At the r²SCAN level, rhombohedral Ca₂LaPaO₆ (space group R3) shows an E_form of -3.6 eV/atom.
According to r²SCAN, cubic ScNi (space group Pm3̄m) has an E_form of -0.5 eV/atom. As measured, ScNi (Pm-3m) has a formation enthalpy of -89.3 kJ/mol (give or take 0.024, by direct synthesis calorimetry).
At the r2SCAN+U level, trigonal FePtPaO₆ (space group P3̄1c) shows an E_form of -2.1 eV/atom.
According to r2SCAN+rVV10, BaSrAs2 (space group Cm) has an E_form of -1.2 eV/atom.
At the r²SCAN level, monoclinic MnPd₆Cu₂ (space group C2/m) shows an E_form of -0.2 eV/atom.
At the r²SCAN level, tetragonal Mg₅AgSn₄ (space group P4/mmm) shows an E_form of -0.1 eV/atom.
According to r²SCAN, orthorhombic Er₂Ru₃Ge₅ (space group Ibam) has an E_form of -0.7 eV/atom.
According to r²SCAN, orthorhombic ScCu₂Au (space group Pmmn) has an E_form of -0.4 eV/atom.
At the r2SCAN+U level, monoclinic Rb₃Mn₂PaO₈ (space group C2) shows an E_form of -2.3 eV/atom.
At the r2SCAN+U level, tetragonal Sr₄CuRu₃O₁₂ (space group I4/mmm) shows an E_form of -2.1 eV/atom.
According to r2SCAN+rVV10, tetragonal CaLaP (space group I4/mmm) has an E_form of -1.1 eV/atom.
At the r2SCAN+rVV10 level, triclinic C₁₆H₁₀BrNO₂ (space group P1̄) shows an E_form of -0.1 eV/atom.
According to r²SCAN, monoclinic Ag₂Au₂Ge (space group C2/m) has an E_form of 0.1 eV/atom.
According to r2SCAN+U, monoclinic Cs₂TlMo₃F₁₂ (space group C2/m) has an E_form of -2.8 eV/atom.
According to r²SCAN, triclinic Li₅PtO₄ (space group P1̄) has an E_form of -1.6 eV/atom.
According to r²SCAN, rhombohedral InCrSe₂ (space group R3̄m) has an E_form of -0.6 eV/atom.
At the r2SCAN+U level, monoclinic Rb₂KUCl₆ (space group C2/m) shows an E_form of -2.3 eV/atom.
At the r²SCAN level, tetragonal CaLaY₂ (space group P4mm) shows an E_form of 0.1 eV/atom.
At the r²SCAN level, rhombohedral BaAu₃ (space group R3̄m) shows an E_form of -0.6 eV/atom.
At the r²SCAN level, monoclinic RbPu₂F₈ (space group C2/m) shows an E_form of -3.9 eV/atom.
At the r²SCAN level, monoclinic LaCeY₂N₄ (space group P2/m) shows an E_form of -1.8 eV/atom.
At the r2SCAN+U level, orthorhombic NiSeO₄ (nickel selenate) (space group Pmn2₁) shows an E_form of -0.9 eV/atom.
At the r²SCAN level, Ca2VH6 (space group Fm-3m) shows an E_form of -0.5 eV/atom.
According to r2SCAN+rVV10, C7H6FNO (space group P21/c) has an E_form of -0.3 eV/atom.